First-principles data

- tetragonal HgAg2SiTe4 in I-4, no. 82: DFT-HSE06 calculated E_g (direct) 1.12 eV
- Mg4(NO3)(OH)5F2 in P1: DFT-HSE06 calculated E_g (direct) 5.34 eV
- cubic perovskite SnBaO3: DFT-HSE06 calculated E_g (direct) 2.95 eV, calculated band gap with SOC 2.51 eV [measured: smallest direct gap 3.57 eV (cubic perovskite, single crystal, 300 K, STEM-EELS), band gap 3.1 eV (perovskite)]
- tetragonal VBO4 in I-4, no. 82: DFT-r2SCAN calculated E_g (direct) 3.31 eV
- orthorhombic Pt3NiO6 in Pbam, no. 55: r2SCAN+U calculated E_g (direct) 0.56 eV
- orthorhombic TaAuAg2S4 in Pmn21, no. 31: DFT-HSE06 calculated E_g (direct) 1.83 eV
- trigonal Y2Sb2B3N3Te6 in P3, no. 143: DFT-HSE06 calculated E_g (direct) 0.71 eV
- monoclinic BiSnCs5P2 in P21/c, no. 14: DFT-HSE06 calculated E_g (direct) 1.20 eV, calculated band gap with SOC 0.85 eV
- triclinic Sc3Gd5O12 in P-1, no. 2: DFT-HSE06 calculated E_g (direct) 5.98 eV, calculated band gap with SOC 5.89 eV
- monoclinic BP4O7N3 in Cc, no. 9: DFT-r2SCAN calculated E_g (direct) 6.62 eV
- Al6Sb4Te3 in Imm2: DFT-HSE06 calculated E_g (direct) 0.68 eV
- hexagonal IrNaSe2 in P63/mmc, no. 194: r2SCAN+rVV10 calculated E_g (direct) 1.04 eV